Computed values

monoclinic BaSbO3 (space group C2/m, No. 12), +1.5% uniaxial strain along [001] by hybrid DFT (HSE06) (remark: doubtful: the k-points may have missed a band edge, or a crossing of bands) -> calculated band-gap energy 1.57 eV [experimental value: unstrained BaSbO3 (breathing-distorted cubic perovskite, Fm-3m): smallest direct gap = 2.54 eV (powder, 300 K, diffuse reflectance spectroscopy)]
Mg2CdSnSe4 (space group Fmmm) by SevenNet-l3i5 (machine-learned potential) -> polycrystalline shear modulus in the Voigt-Reuss-Hill approximation 26.49 GPa, Young's modulus E in the Hill approximation 68.43 GPa, frequency of the highest optical mode at Γ in the computed cell 232.2 cm-1, energy relative to the Pmm2 ordering 1.119 meV per atom, νH 0.291, polycrystalline longitudinal sound velocity 4.133 km s⁻¹
rhombohedral LaOF by rVV10 -> mass density 5.922 g cm⁻³, mean nearest-neighbor separation 2.491 Å, a 4.076 Å, lattice constant c 20.34 Å, mean distance d_avg of the 8 nearest atoms from the La site 2.519 Å [experimental value: a = 4.051, c = 20.213 Å (β); LaOF (CaF2 type, Fm-3m): density = 6 g/cm³ (X-ray density from lattice constants, X-ray diffraction)]
monoclinic Sr2ZnO2I2 (space group C2/m, No. 12) by RS-DDH -> calculated minimum direct band gap 5.194 eV
orthorhombic Ce2FeGe4 (space group Amm2, No. 38), +2% uniaxial strain along [100] by DFT (r2SCAN) -> calculated band-gap energy 0.00 eV
FeCoNi2 (space group I4/mmm), +1.2% biaxial strain in the (001) plane by DFT (r2SCAN) -> out-of-plane strain normal to (001) -1.165 %
orthorhombic Cd2ZnHgTe4 (space group Pmm2, No. 25) by DFT (LDA) (remark: doubtful: the gap is so narrow that the bands may be inverted) -> directionally averaged hole effective mass (harmonic mean) 0.062 m₀
tetragonal YSc2SnC (space group P4/mmm, No. 123) by DFT-PBEsol -> bulk elastic modulus 101 GPa
Nb3CrN3 (space group Immm) by hybrid DFT (HSE06) (remark: doubtful: it includes the strain energy of another functional's geometry) -> enthalpy of formation -0.88 eV/atom
rhombohedral Hf2PtNiGe2 (space group R3m, No. 160), on the lattice of Ti2PtNiGe2 by DFT (r2SCAN) -> θD from elastic constants 355.4 K
orthorhombic Ta2TiMoSi4 (space group Pmm2, No. 25) by SevenNet-l3i5 (machine-learned potential) -> average volume per atom 15.6 A^3/atom
Pb2CdSn2S5 (space group R-3m) by hybrid DFT (HSE06) -> calculated band-gap energy 0.64 eV